Computed values

DFT (r2SCAN) predicts that CoCuAl2 in No. 225 has a net spin moment of 0.00 μB/atom. r2SCAN+rVV10 predicts that LuYRh4 in No. 216 has a net spin moment of 0.00 μB/atom. PBEsol with the coupling to phonons gives SrNiAl2Si in No. 107 a linear specific heat coefficient of 6.34 mJ/(mol K²). DFT (r2SCAN) gives Na4TiO(PO4)2 in No. 39 a calculated E_gap of 3.36 eV. DFT (r2SCAN) predicts that YCu2Al in No. 225 has a crystallographic density Dx of 6.09 g/cc, an energy relative to the most stable decomposition products of 53 meV atom⁻¹, a cohesive energy Ec of 4.23 eV/atom and a total density of states (TDOS) at EF of 0.34 per eV per atom. In the lab, Hg3AsSe4I (P63mc) shows a band gap of 2.13 eV (optical absorption). r2SCAN+rVV10 predicts that Hg3AsSe4I in No. 186 has a calculated E_gap of 1.56 eV. DFT (r2SCAN) predicts that Ca4Al4Si4H3 in No. 156 has a net spin moment of 0.06 μB/atom. r2SCAN+rVV10 gives RbFeSeS in No. 71 a net spin moment of 0.00 μB/atom.